Calculated properties

r2SCAN+rVV10 predicts that GeSe (germanium(II) selenide) (space group Pmn21, no. 31) has an atomic volume of 23.0 Å³ per atom. Experiment gives GeSe (Pnma) a volume of 22.91 Å³/atom (diffraction).

r2SCAN predicts that ordered AlP0.5Sb0.5 (space group R3m, no. 160) (P = 2 GPa) has an atomic volume of 24.1 Å³ per atom.

MS0 gives Ba2SrS3 (space group P-3m1, no. 164) an atomic volume of 31.4 Å³ per atom.

rVV10 gives Ge2SSe2Te (space group P3m1, no. 156) an atomic volume of 24.3 Å³ per atom.

EAM (force field) predicts that 2H-gold has an atomic volume of 16.8 Å³ per atom. Experimentally, it has a volume of 17.77 Å³/atom (diffraction).

PET-OMat-S+D3(BJ) (machine-learned potential) gives ordered Cs0.25Rb0.75Br2 (space group Cm, no. 8) an atomic volume of 42.2 Å³ per atom.

r2SCAN predicts that SrCa5Se6 (space group C2/m, no. 12) has an atomic volume of 26.9 Å³ per atom.

r2SCAN gives Cs2MoOBr5 (space group I4mm, no. 107) (biaxial ε∥ = +3%, (001) plane) an atomic volume of 35.8 Å³ per atom.

r2SCAN gives PdNi5 (space group Cmmm, no. 65) an atomic volume of 11.3 Å³ per atom.

PBEsol gives GaAl2P2As (space group I-4m2, no. 119) an atomic volume of 21.1 Å³ per atom.

PET-OMat-S (machine-learned potential) gives MgCu2SiS4 (space group Pmn21) an atomic volume of 19.0 Å³ per atom. Experimentally, it has a volume of 18.83 Å³/atom (293 K, diffraction).

PET-OMat-S (machine-learned potential) gives Sr2InTaO6 (space group Fm-3m) an atomic volume of 14.1 Å³ per atom. Measurements on it find a volume of 13.84 Å³/atom (diffraction).

r2SCAN predicts that NaGeCl3 (space group R3c, no. 161) (biaxial ε∥ = +1.5%, (0001) plane) has an atomic volume of 30.4 Å³ per atom.

r2SCAN gives La2PdTe (space group R-3m, no. 166) an atomic volume of 31.5 Å³ per atom.

rSCAN predicts that B3AlP3As (space group Amm2, no. 38) (P = 4.5 GPa) has an atomic volume of 13.9 Å³ per atom.

r2SCAN predicts that Hf4Nb4ZnIn (space group Cmmm, no. 65) has an atomic volume of 19.6 Å³ per atom.

HSE06 gives B2 CoGa (space group Pm-3m) (+1% uniaxial strain along [001]) an atomic volume of 11.5 Å³ per atom. Measurements on unstrained CoGa (Pm-3m) find a volume of 11.92 Å³/atom (diffraction).

r2SCAN+D3(BJ) gives Hf2TiTe6 (space group P-3m1) an atomic volume of 29.5 Å³ per atom.

LDA predicts that FeCoAl2 (space group Fm-3m) has an atomic volume of 11.0 Å³ per atom.

HSE06 gives VNi2Si2 (space group I4/mmm) an atomic volume of 12.2 Å³ per atom.

PBEsol gives MgSc3O (space group Pm-3m, no. 221) an atomic volume of 17.5 Å³ per atom.

r2SCAN+SOC gives CaCuGe (space group P-6m2, no. 187) an atomic volume of 19.6 Å³ per atom. When CaCuGe (Pna21) is measured, the volume is 19.46 Å³/atom (diffraction).

r2SCAN+D4 predicts that ordered Zn0.2Cd0.8Se (space group R3m, no. 160) has an atomic volume of 27.3 Å³ per atom.

vdW-DF3-opt2 gives TaTiMoRh (space group P4mm, no. 99) an atomic volume of 15.6 Å³ per atom.

r2SCAN predicts that ScCo4Zn (space group F-43m, no. 216) (+1.5% strain applied along the [111] axis) has an atomic volume of 12.9 Å³ per atom.

LC-ωPBE gives Ba2ZrPdO6 (space group Fm-3m) an atomic volume of 13.4 Å³ per atom.

PET-OMat-S (machine-learned potential) gives Cd2Zn3S3Se2 (space group R3m) an atomic volume of 23.9 Å³ per atom.

PET-OMat-S (machine-learned potential) gives ScGaAl2N4 (space group P3m1, no. 156) (P = 3 GPa) an atomic volume of 11.7 Å³ per atom.

HSEsol gives Au5Pt (space group P4/mmm, no. 123) an atomic volume of 16.6 Å³ per atom.

rev-vdW-DF2 predicts that ordered AgBr1.5Cl0.5 (space group Pm, no. 6) has an atomic volume of 26.9 Å³ per atom.

HSE06 gives Sn2Ge7Si3 (space group P3m1, no. 156) an atomic volume of 24.0 Å³ per atom.

MACE-MPA-0 (machine-learned potential) predicts that AgRu2 (space group P63/mmc) has an atomic volume of 15.0 Å³ per atom.